DFT results

Zn2SeTe in Pmn21, (100) face, t_film = 6.2 Å
functional: GGA-PBEsol
ionization potential: 5.66 eV

CsCl-type LiAg in Pm-3m
functional: GGA-PBEsol
volume per atom: 15.0 Å³/atom
experimental value: volume = 15.90 Å³/atom (diffraction)